When Al2AsPO8 (space group I-4) is calculated with MACE-MPA-0+D3(BJ) (machine-learned potential), the θ$_{D}$ from elastic constants is 363.0 K.
When GeS (Pnma) is measured, the electron affinity is 4.11 eV (photoemission ionisation energy minus band gap). We ran HSE06@PBE on a nanosheet of orthorhombic germanium monosulfide (3 layers) and found that its electron affinity (EA) is 3.3 eV.
We ran rVV10 on WMoO6 (space group Pm) and found that its calculated widest gap in the density of states around E$_{F}$ is 1.465 eV and its calculated occupied-unoccupied gap is 1.465 eV.
Experiment gives the (10-10) surface of ZnO (P63mc) an electron affinity of 4.6 eV ((10-10) face). When the (10-10) surface of wurtzite ZnO (space group P63mc) (5.7 Å film) is calculated with DFT (r2SCAN), the electron affinity (EA) is 4.2 eV.
When a neutral vacancy on the germanium sublattice (VGe) in GeSiO$_{4}$ (space group Cmmm, #65) (24-atom cell, from the pure elements) is calculated with DFT (PBE), the ΔE$_{f}$ is 10.1 eV.
We ran HSE06@PBE on the (11$\bar{2}$0) surface plane of Ga$_{2}$InP$_{3}$ (space group P3m1, #156) (3.9 Å film) and found that its electron affinity (EA) is 3.4 eV.
We ran SevenNet-0 (machine-learned potential) on the (101) surface plane of Tl$_{2}$Au (space group I4/mcm, #140) (6.7 Å film) and found that its E$_{surf}$ is 0.2 J/m2.
We ran PBE+D3 on a nanosheet of AlAuSe$_{2}$ (space group Pmn2$_{1}$, #31) (2 layers) and found that its electron affinity (EA) is 4.3 eV.
When the (110) surface of Cr3Te (space group Fm-3m) (8.3 Å film) is calculated with DFT-LDA, the E$_{surf}$ is 1.3 J/m2.
Experiment gives AgCrS2 (R3m) an ordered moment of 2.66 μB (for Cr, at 1.5 K, by neutron diffraction, on a powder). We ran DFT-LDA on AgCrS2 (space group R3m) and found that its highest spin magnetic moment among all atomic sites is 3.110 μ_B.
We ran DFT (PBE) on the (111) surface plane of Cu$_{2}$Co (space group Fm$\bar{3}$m, #225) (12.8 Å film) (remark: doubtful: the cells may differ in a second way, such as a distortion that only some of them made, so their differences needn't come from the stated change) and found that its density of electronic states g(E) within roughly 0.2 eV on either side of the Fermi level is 1.150 states/eV per atom, its near-E$_{F}$ spin polarization is -72.74 % and its highest spin magnetic moment among all atomic sites is 1.586 μ_B.
When a silicon-on-boron substitution (SiB) in Al$_{2}$GaBP$_{4}$ (space group Pmm2, #25) (1 in 4) is calculated with PET-MAD-S 1.6 (machine-learned potential), the energy of substitution is -1.0 eV.
When Al$_{6}$CoIr$_{5}$ (space group Cmmm, #65) is calculated with DFT (PBE), the density of electronic states g(E) within roughly 0.4 eV on either side of the Fermi level is 0.255 states/eV per atom, the near-E$_{F}$ spin polarization is 25.60 % and the highest spin magnetic moment among all atomic sites is 0.647 μ_B.
We ran PET-OMAD-S (machine-learned potential) on Ag_Cd (next to 3 Se and 1 Te) in rhombohedral Cd4SSeTe2 (space group R3m) (1 in 16) and found that its energy of substitution is 1.2 eV.
We ran DFT (PBEsol) on monoclinic Ba2SeSO6 (space group Pm, No. 6) and found that its low-frequency dielectric constant is 10.
We ran DFT (PBE) on Sc2InN3 (space group P-3m1) and found that its a-axis lattice constant is 3.255 Å and its c-axis length is 7.870 Å.
We ran DFT (PBE) on the (110) surface plane of L10 ZnNi (space group P4/mmm, #123) (7.7 Å film) and found that its E$_{vac}$ − E$_{F}$ is 4.5 eV.
When ZnCdTe$_{2}$ (space group P3m1, #156) is calculated with HSEsol, the calculated direct gap E$_{g}$,dir is 1.379 eV.
When SnAg$_{2}$Te$_{3}$ (space group Imm2, #44) is calculated with DFT-LDA (remark: doubtful: it includes the strain energy of another functional's geometry), the enthalpy of formation is -0.1 eV/atom.
When a neutral Bi-on-Te antisite (site 4 of 4) in a sheet of Bi2InSbS2Te4 (20-atom cell) is calculated with DFT (r2SCAN) (remark: doubtful), the electron affinity (EA) is 5.0 eV.
We ran DFT (PBEsol) on a zirconium-on-lanthanum substitution (ZrLa) in Zn$_{17}$La$_{2}$ (space group R$\bar{3}$m, #166) (1 in 4) and found that its energy of substitution is 1.2 eV.
When the (100) surface plane of ThCr2Si2-type Ir$_{2}$LaSi$_{2}$ (4.1 Å film) is calculated with DFT (PBE), the ⟨d$_{NN}$⟩ is 2.452 Å, the separation of the film's two opposite outermost atomic planes is 2.289 Å and the minimum interatomic distance is 2.332 Å.
We ran hybrid DFT (HSE06) on a film, in (11$\bar{2}$0) orientation, of Ga$_{2}$NAs (about 7 Å thick (on the ordered crystal's own axes), with Sb for the outermost As) and found that its ionisation energy is 5.1 eV.
When the (010) surface of Mg3NiC4 (space group Immm) (6.5 Å film) is calculated with DFT (PBEsol), the ⟨d$_{NN}$⟩ is 1.762 Å, the separation of the film's two opposite outermost atomic planes is 5.475 Å and the minimum interatomic distance is 1.290 Å.
When a palladium-on-nickel substitution (PdNi) (site 3 of 3) in Al$_{3}$CuNi (space group P3m1, #156) (1 in 9) is calculated with DFT (PBE), the energy of substitution is -0.2 eV.
When LiB2C4 (space group Amm2) is calculated with DFT (PBEsol), the a-axis lattice constant is 3.610 Å, the unit-cell parameter b is 7.894 Å, the c-axis length is 4.521 Å, the D$_{calc}$ is 1.975 g cm⁻³, the ⟨d$_{NN}$⟩ is 1.598 Å and the minimum interatomic distance is 1.444 Å.
We ran DFT (r2SCAN) on the (11$\bar{2}$0) surface plane of Ni$_{2}$PtSi$_{6}$ (space group P$\bar{3}$m1, #164) (3.9 Å film) and found that its calculated band gap is 0.0 eV.
We ran PBEsol+D3 on a nanosheet of Bi$_{3}$SbTe$_{6}$ (space group Cm, #8) (2 layers) and found that its electron affinity (EA) is 4.3 eV.
In experiments on InTe (P63/mmc), the band gap is 1.8 eV (film, 2 layers, scanning tunnelling spectroscopy). When a sheet of InTe (space group P63/mmc) (1 layer) is calculated with DFT-LDA, the calculated band gap is 1.5 eV.
We ran PBE0@PBE on a film, in (100) orientation, of Al$_{3}$Ga$_{2}$As$_{5}$ (about 8 Å thick ({110} on the underlying cubic axes), with Sb for the outermost As) and found that its calculated direct gap E$_{g}$,dir is 1.794 eV.
We ran DFT (r2SCAN) on a zirconium-on-titanium substitution (ZrTi) in RuTiBa$_{2}$O$_{6}$ (space group Fm$\bar{3}$m, #225) (1 in 4) and found that its density of electronic states g(E) within roughly 0.4 eV on either side of the Fermi level is 0.214 states/eV per atom, its near-E$_{F}$ spin polarization is -97.12 %, its cell spin magnetic moment is 8 μ_B and its highest spin magnetic moment among all atomic sites is 1.121 μ_B.
When Ru2Pt (space group Immm) is calculated with DFT (PBE), the enthalpy of formation is 0.0 eV/atom.